Simulation summary

Formula; Space group; System; Method; Result; experiment
Zr3MoN4; Cmmm, orthorhombic; -; DFT (PBEsol); "lattice constant a 6.296 Å; lattice constant b 8.973 Å; lattice constant c 3.193 Å; density 7.837 g/cm³; mean distance to the nearest neighbour 2.236 Å; shortest distance from N to its first shell of neighbours 2.225 Å"; -
Ge7Si3; R3m; -; DFT (PBE); "lattice constant a 4.003 Å; lattice constant c 48.98 Å; density 4.344 g/cm³; mean distance to the nearest neighbour 2.431 Å; shortest distance from Ge to its first shell of neighbours 2.427 Å; longest distance from Ge to its first shell of neighbours 2.492 Å"; -
high quartz (silica); -; under uniaxial strain of +1.2% in the [1-100] direction; DFT (PBE); "lattice constant a 5.151 Å; lattice constant c 5.553 Å; density 2.361 g/cm³; mean distance to the nearest neighbour 1.624 Å; shortest distance from O to its first shell of neighbours 1.623 Å; longest distance from O to its first shell of neighbours 1.625 Å"; "unstrained SiO2 (high quartz (hexagonal, called α in source), P6222): density = 2.533 g/cm³ (high-temperature form); unstrained SiO2 (β-quartz, P6222): a = 5.01, c = 5.47 Å (high-temperature phase)"
NbAs2; C2/m; -0.5% uniaxial strain along [100]; DFT (PBEsol); "lattice constant a 9.287 Å; lattice constant b 3.368 Å; lattice constant c 7.770 Å; density 7.605 g/cm³; mean distance to the nearest neighbour 2.592 Å; shortest distance from As to its first shell of neighbours 2.444 Å"; "NbAs2 (C2/m): a = 9.356, b = 3.382, c = 7.797 Å (powder XRD, on the paper's own axes); unstrained NbAs2 (monoclinic, C2/m): density = 7.41 g/cm³"
ordered In0.25Al0.75N; P3m1, trigonal; at p = 10 GPa; DFT (PBEsol); "lattice constant a 3.152 Å; lattice constant c 10.30 Å; density 4.719 g/cm³; mean distance to the nearest neighbour 1.885 Å; shortest distance from N to its first shell of neighbours 1.844 Å; longest distance from N to its first shell of neighbours 2.040 Å"; -
ordered InP0.2As0.8; I-4m2, tetragonal; -; DFT (PBE); "lattice constant a 4.349 Å; lattice constant c 30.64 Å; density 5.186 g/cm³; mean distance to the nearest neighbour 2.654 Å; shortest distance from In to its first shell of neighbours 2.612 Å; longest distance from In to its first shell of neighbours 2.673 Å"; -
Na2VF6; P-3m1, trigonal; -; DFT (PBE); "lattice constant a 5.440 Å; lattice constant c 4.506 Å; density 3.033 g/cm³; mean distance to the nearest neighbour 1.995 Å; shortest distance from V to another atom 1.864 Å"; -
Ba2SrTi3O9; Cmmm; at 5 GPa; DFT (r2SCAN); "lattice constant a 5.570 Å; lattice constant b 16.69 Å; lattice constant c 3.935 Å; density 5.900 g/cm³; mean distance to the nearest neighbour 2.124 Å"; -
TiSn3S8; R-3m, rhombohedral; -; DFT (PBEsol); "lattice constant a 7.324 Å; lattice constant c 17.22 Å; density 4.113 g/cm³; mean distance to the nearest neighbour 2.496 Å; shortest distance from Sn to its first shell of neighbours 2.566 Å; longest distance from Sn to its first shell of neighbours 2.568 Å"; -
Fe2CoNi3B6; Amm2, orthorhombic; (010)-plane biaxial strain: -1.5%; DFT (PBEsol); "lattice constant a 2.952 Å; lattice constant b 8.709 Å; lattice constant c 7.153 Å; density 7.432 g/cm³; mean distance to the nearest neighbour 1.920 Å; shortest distance from Co to its first shell of neighbours 2.050 Å"; -
AlScTa2O8; P2, monoclinic; under uniaxial strain of +2% in the [001] direction; DFT (PBEsol); "lattice constant a 4.614 Å; lattice constant b 5.571 Å; lattice constant c 5.098 Å; density 7.119 g/cm³; mean distance to the nearest neighbour 1.936 Å; shortest distance from Sc to its first shell of neighbours 2.046 Å"; -
Zr2Co3Ga; P63/mmc, hexagonal; -; DFT (PBE); "lattice constant a 5.075 Å; lattice constant c 7.748 Å"; -